Simulation summary

We ran hybrid DFT (HSE06) on KNaSrSn (F-43m) and found that its theoretical electronic band gap is 1.22 eV.
When Nb2O2BrF5 (P1) is calculated with hybrid DFT (HSE06), the theoretical electronic band gap is 2.63 eV.
When orthorhombic manganese sulfate (No. 31) is calculated with r2SCAN+U, the theoretical electronic band gap is 4.58 eV.
When elpasolite Rb₂NaAlF₆ (No. 225) is calculated with an optimally tuned hybrid with spin-orbit coupling, the theoretical electronic band gap is 13.08 eV.
When BiSb3Te6 (R3m) is calculated with hybrid DFT (HSE06), the theoretical electronic band gap is 0.54 eV. Measurements on BiSb3Te6 (alloy, R-3m) find a band gap of 0.17 eV (FTIR absorption edge).
When Na2CdSe2 (P-3m1) is calculated with DD-r2SCANH with spin-orbit coupling, the theoretical electronic band gap is 1.95 eV.
We ran GW (G0W0 from r2SCAN) on trigonal lithium hexafluorosilicate (No. 149) (start: r²SCAN) and found that its theoretical electronic band gap is 14.17 eV.
We ran hybrid DFT (HSE06) on orthorhombic PtGeSe (No. 29) and found that its theoretical electronic band gap is 0.91 eV.
We ran hybrid DFT (HSE06) on cubic ordered Mg₀.₇₅Cd₀.₂₅Se (No. 215) and found that its theoretical electronic band gap is 3.03 eV.
When triclinic CsReF₆ (No. 2) is calculated with hybrid DFT (HSE06), the theoretical electronic band gap is 1.95 eV.
We ran G0W0 with spin-orbit coupling on orthorhombic barium metatantalate (No. 38) and found that its theoretical electronic band gap is 4.15 eV. Experimentally, BaTa2O6 (orthorhombic) has a band gap of 4.1 eV.
We ran DFT-PBE on orthorhombic Na₂AgSb (No. 63) and found that its theoretical electronic band gap is 0.64 eV.
When cubic silver selenide (No. 229) is calculated with DFT-PBE, the theoretical electronic band gap is 2.24 eV. As measured, Ag2Se (phase not stated) has a band gap of 0.15 eV (298 K, direct).
When rhombohedral Ag₂TiCl₆ (No. 148) is calculated with hybrid DFT (HSE06), the theoretical electronic band gap is 2.68 eV.
We ran hybrid DFT (HSE06) on monoclinic Be(HCO₃)(OH) (No. 9) and found that its theoretical electronic band gap is 7.83 eV.
We ran hybrid DFT (HSE06) on SrCaGe (Pnma) and found that its theoretical electronic band gap is 0.87 eV.